Compound	Space group	Case	measured	Method	Remark	Result
L21 TiRu₂Si	-	-	band gap 0.24 eV (polycrystal)	DFT-HSE06	-	calculated bandgap energy 0.8 eV
Rh₃Co	P6₃/mmc	neutral point defect Va_{Co}, 24-atom supercell, Co-rich conditions	-	DFT-PBEsol	-	defect formation enthalpy ΔH_f 1.7 eV
Hf2ZnC	P63/mmc	P substituting for C, 1 in 8	-	DFT-r2SCAN	-	density of states within about 0.4 eV of the Fermi energy 0.522 states/eV per atom
BeHfSi	P6₃/mmc	-	-	DFT (LDA)	doubtful: it includes the strain energy of another functional's geometry	formation enthalpy -0.7 eV/atom
Ti₃Zn₂O	P4₁32	point defect Al_{Zn}, 1 out of 8	-	DFT-HSE06	-	density of states within about 0.4 eV of the Fermi energy 0.600 states/eV per atom
Y₅SbBi₄	I4/m	(100) facet, thickness t = 9.8 Å	-	DFT-HSE06	-	calculated bandgap energy 0.2 eV
LaRu₂GeN	Cmcm	(100) facet, thickness t = 5.9 Å	-	r2SCAN+SOC	-	workfunction 3.9 eV
Co₃In₂O₈	C2/m	neutral point defect Va_{Co} (site 2 of 2), 26 atoms per supercell, pure elements as reference	-	r2SCAN+rVV10	doubtful: it includes the strain energy of another functional's geometry	defect formation enthalpy ΔH_f 5.9 eV
ordered Mg₀.₅Zn₀.₅S₀.₂₅Te₀.₇₅	Pm	point defect I_{S}, 1 out of 4	-	DFT-r2SCAN	doubtful	substitution energy 2.2 eV
ScPtNiGa	P6₃mc	(101̄0) facet, thickness t = 7.2 Å	-	DFT-r2SCAN	-	surface energy 2.0 J/m2
ordered Mg₀.₅Zn₀.₅Si₀.₅Ge₀.₅P₂	I4̄	-	-	DFT-PBEsol	-	volume per atom 20 A^3/atom
Ir₄CuAl₅	P4/mmm	(110) facet, thickness t = 6.3 Å	-	rev-vdW-DF2	-	workfunction 5.3 eV
Ti₅V₈	R3̄m	neutral point defect Va_{V} (12-fold site), 52-atom supercell	-	DFT-HSE06	-	density of states within about 0.4 eV of the Fermi energy 0.968 states/eV per atom
BaCuSn	P63/mmc	neutral Sn interstitial, 24-atom cell	-	optPBE-vdW	doubtful: a label or description may not fit the structure that was computed	density of states within about 0.4 eV of the Fermi energy 0.571 states/eV per atom
Cd2HgS2Se	Cmc21	Al substituting for Hg, 1 in 6	-	optB86b-vdW	doubtful: it includes the strain energy of another functional's geometry	substitution energy -1.4 eV
HfW₂C₂	R3̄m	-	-	DFT-r2SCAN	-	density of states within about 0.4 eV of the Fermi energy 0.405 states/eV per atom
Sc₆As₅Te	C2/m	neutral point defect Te_{As} (site 1 of 3), 36-atom supercell	-	DFT-HSE06	doubtful: the average over energy may be far from the value at the Fermi level itself, and can even change the other way	density of states within about 0.4 eV of the Fermi energy 0.208 states/eV per atom
NaGe₆	Cmcm	-	-	DFT-HSE06	-	density of states within about 0.4 eV of the Fermi energy 0.267 states/eV per atom
Li₂MgGeS₄	I4̄	neutral point defect Va_{S}, 32-atom supercell	-	PBE0-1/3	-	calculated largest E_g near the Fermi energy 4.390 eV; calculated energy gap between occupied and unoccupied states 4.390 eV
rhombohedral beta-CuCNS	-	point defect Te_{Cu}, 1 out of 8	undoped CuCNS (beta, hexagonal (rhombohedral), R3m): band gap 3.6 eV (powder, UV-visible absorption)	DFT-HSE06	-	calculated largest E_g near the Fermi energy 1.343 eV; calculated energy gap between occupied and unoccupied states 1.173 eV; total magnetization of the cell 1 μB
VNi₂Ga	Fm3̄m	(110) facet, thickness t = 8.1 Å	-	DFT-r2SCAN	-	workfunction 4.7 eV
Ag₂CuAl₉	P3̄	-	-	DFT-HSE06	-	density of states within about 0.4 eV of the Fermi energy 0.303 states/eV per atom
ordered In₀.₄Ga₀.₆P₀.₄As₀.₆	Cm	point defect Zn_{In} (next to 3 As and 1 P), 1 out of 6	-	MACE-MPA-0 (machine-learned potential)	-	substitution energy -0.2 eV
CrIrGa₂	Fm3̄m	(110) facet, thickness t = 8.5 Å	-	DFT-HSE06	doubtful: it includes the strain energy of another functional's geometry	surface energy 1.1 J/m2
L12 Fe₃Ge	-	point defect Ir_{Ge}, 1 out of 8	-	DFT-PBEsol	-	lattice parameter a 3.590 Å; mean dopant–neighbour distance over the 12 closest atoms 2.556 Å; relative variation of the volume per atom 0.520 %
Cu₈Li₅Zn	C2/m	-	-	r2SCAN+D3(BJ)	doubtful: it includes the strain energy of another functional's geometry	E_mix (ref. Cu₄Zn₃ and Cu₄Li₃, both Immm) -21.45 meV/atom
CoAgCu₂	R3m	(112̄0) facet, thickness t = 6.5 Å	-	DFT-PBEsol	-	density of states within about 0.2 eV of the Fermi energy 0.704 states/eV per atom; spin polarisation in the vicinity of the Fermi level -53.89 %; largest local spin magnetic moment μ_spin 1.836 μB
Ba₂AlSbO₆	Fm3̄m	-	-	DFT-r2SCAN	-	lattice parameter a 7.968 Å
Zr₂CoNiBi₂	P4̄m2	-	-	DFT (LDA)	doubtful	E_mix (ref. ZrNiBi and ZrCoBi, both F4̄3m) -1.396 meV/atom
Ti3CS	Cmcm	neutral C vacancy, 30-atom cell	-	MGGAC	-	density of states within about 0.4 eV of the Fermi energy 0.474 states/eV per atom
MgLa₃Pt₂AuIn₂	Amm2	-	-	r2SCAN+SOC	-	density of states within about 0.2 eV of the Fermi energy 0.659 states/eV per atom
BaCa₃Pd	I4mm	point defect Ni_{Pd}, 1 out of 5	-	r2SCAN+rVV10	-	calculated energy gap between occupied and unoccupied states 0.000 eV